First-principles data

OFR2 predicts that MnFeB2 [Imm2] has a density of states within about 0.2 eV of the Fermi level of 0.654 states/eV per atom and a mean Fermi velocity of 2.526 10⁵ m/s.
EV93 gives Ba2Cu2CoO2S2 [I4/mmm] (at 3 GPa) a density of states within about 0.2 eV of the Fermi level of 0.283 states/eV per atom, a spin polarisation near the Fermi level of -62.86 % and a largest spin moment on one atom of 1.919 μB. When Ba2Cu2CoO2S2 (I4/mmm) at ambient pressure is measured, the ordered moment is 4.45 μB (for Co, powder neutron diffraction).
r2SCAN predicts that RuSn2 [I4/mcm] (under biaxial strain of +1.6% in the (100) plane, other dimensions fixed) has a density of states within about 0.2 eV of the Fermi level of 0.608 states/eV per atom, an energy relative to the unstrained cell of 9.234 meV/atom and a mean in-plane stress, positive in tension of 4.495 GPa.
HSE06 gives LaNi3Zn2 [Cmmm] a density of states within about 0.2 eV of the Fermi level of 0.470 states/eV per atom.
PBEsol gives FePt2Rh [I-4m2] (P = 4 GPa) a density of states within about 0.2 eV of the Fermi level of 1.226 states/eV per atom, a mean Fermi velocity of 2.732 10⁵ m/s, a spin polarisation near the Fermi level of 4.78 % and a largest spin moment on one atom of 3.004 μB.
HISS+SOC gives LaAu2Zn2 [I4/mmm] a density of states within about 0.2 eV of the Fermi level of 0.465 states/eV per atom.
r2SCAN gives MnCoNiMg [F-43m] a density of states within about 0.2 eV of the Fermi level of 0.772 states/eV per atom, a mean Fermi velocity of 2.516 10⁵ m/s, a spin polarisation near the Fermi level of -35.22 % and a largest spin moment on one atom of 3.443 μB.
HSEsol gives Al3Pt [Pm-3m] a density of states within about 0.2 eV of the Fermi level of 0.360 states/eV per atom and a mean Fermi velocity of 7.861 10⁵ m/s.
r²SCAN+SOC predicts that YTi2N3 [P-3m1] (lattice parameters set to YHf2N3 values) has a density of states within about 0.2 eV of the Fermi level of 0.398 states/eV per atom.
MS-PBEl predicts that CsCl-type PtAl has a density of states within about 0.2 eV of the Fermi level of 0.332 states/eV per atom and a mean Fermi velocity of 9.466 10⁵ m/s.
r2SCAN gives CuAl [Cmme] (remark: doubtful) a density of states within about 0.2 eV of the Fermi level of 0.234 states/eV per atom.
rev-vdW-DF2 predicts that 1T-palladium diselenide [P-3m1] (P = 5 GPa) has a density of states within about 0.2 eV of the Fermi level of 0.422 states/eV per atom.